First-principles data

Au₅LaY₄ (110) in P4/mmm, No. 123, t_film = 5.0 Å | PBEsol | calculated band gap 0.00 eV
RhNbO4 in P2/c, (001) surface, 5.1 Å film | PBEsol (remark: doubtful: this method may have relaxed the cell to another structure than the given one) | calculated band gap 0.75 eV
Cd₂HgTe₃ (100) in Cmc2₁, No. 36, t_film = 13.8 Å | HSE06 | calculated band gap 1.68 eV
Co₂Pd (101̄0) in P6̄2m, No. 189, t_film = 3.9 Å | r2SCAN | calculated band gap 0.00 eV
Cu₃In (0001) in P6₃/mmc, No. 194, t_film = 10.7 Å | HSE06 | calculated band gap 0.00 eV
MnNb₂S₆ in C2/m, No. 12, two-dimensional structure, 2 layers thick | PBEsol+DMFT (remark: not the ground state) | calculated band gap 0.00 eV
Ru2BiO6 in P-31m, (11-20) surface, 5.2 Å film | PBEsol+DMFT | calculated band gap 0.00 eV
AuCrTe₂ (112̄0) in R3̄m, No. 166, t_film = 5.9 Å | HSE06 | calculated band gap 0.00 eV
As₂Rh₂Sr (101) in I4/mmm, No. 139, t_film = 7.6 Å | PBEsol | calculated band gap 0.00 eV
AgCoF4 in Cmmm, (010) surface, 3.6 Å film | PBEsol+U (remark: not the ground state) | calculated band gap 0.91 eV
ScHfN in P3m1 | HSE06 | calculated band gap 0.00 eV
AgMgPdY in F4̄3m, No. 216 | HSE06 | calculated band gap 0.00 eV
CCa₂Fe₂NP₂ in Imma, No. 74 | HSE06 | calculated band gap 0.00 eV
Co₃FeNi₂ (112̄0) in P3m1, No. 156, t_film = 4.9 Å | HSE06 | calculated band gap 0.00 eV
Yb2OS2 in P21/c, (010) surface, 13.4 Å film | GAM (remark: 4f levels left out) | calculated band gap 2.54 eV
At₃IN₄Zr₄ in Fmm2, No. 42 | DD-r2SCANH | calculated band gap 1.97 eV
LiO in Pnma | PBEsol | calculated band gap 2.06 eV [experimental value: LiO (P63/mmc): optical gap 3.0 eV (powder, 295 K, UV/Vis diffuse reflectance)]
Ga₃NP₂ in Imm2, No. 44 | GW (G₀W₀@r2SCAN) | calculated band gap 1.30 eV
AuCu₃O₈Rb₄ in Cm, No. 8 | OFR2 | calculated band gap 0.86 eV
HgTe₂Zn in I4̄2d, No. 122 | LDA (remark: doubtful: the gap is so narrow that the bands may be crossed or inverted) | calculated band gap 0.09 eV
SbTaTi (100) in I4/mmm, No. 139, t_film = 4.0 Å | HSE06 | calculated band gap 0.00 eV
HfNbNi₂Si₄ in P4mm, No. 99 | HSE06 | calculated band gap 0.00 eV
Cu2HfSe3 in P21/m, sheet, 2 layers | r2SCAN+D3(BJ)-ATM | calculated band gap 0.61 eV
Ir₃Pt (110) in P4/mmm, No. 123, t_film = 5.8 Å | SG4 | calculated band gap 0.00 eV
CaHgSn in P63mc | HSE12s | calculated band gap 0.00 eV
FrLuS₂ (112̄0) in P6₃/mmc, No. 194, t_film = 6.0 Å | HSE06 | calculated band gap 2.63 eV
AuPt₅ in P4/mmm, No. 123 | HSE06 | calculated band gap 0.00 eV
AlBaFGe (101) in P4/nmm, No. 129, t_film = 15.5 Å | r2SCAN | calculated band gap 0.00 eV
Al₂GaN₃ in Cc, No. 9 | HSE06 | calculated band gap 4.57 eV [experimental value: Al2GaN3 (alloy, P63mc): band gap 4.87 eV (film, optical transmittance and reflectance)]
BaIn₃Zn (100) in I4mm, No. 107, t_film = 4.7 Å | PBEsol+D3(BJ) | calculated band gap 0.00 eV
ZrIrCu in Cmcm, (100) surface, 8.4 Å film | HSE03 | calculated band gap 0.00 eV
Al₂In₃P₅ (010) in Cm, No. 8, t_film = 4.0 Å | r2SCAN | calculated band gap 2.33 eV [experimental value: Al2In3P5 (alloy, P63mc): band gap 2.23 eV (nanostructure, 300 K, photoluminescence)]